Calculated properties

tetradymite-type Te₂Bi₂Se by PBEsol+D3 -> volume 31.3 Å³ per atom
TaV₂Ru (F4̄3m, cubic) by RPA@r2SCAN -> formation energy -0.26 eV per atom
Mg₃Ca (P6₃/mmc, hexagonal) by HSE06 -> computed band gap 0.00 eV
cubic LaFeO₃ by r2SCAN -> volume 11.8 Å³ per atom; vs expt.: LaFeO3 (Pnma): volume = 12.14 Å³/atom (275 K, diffraction)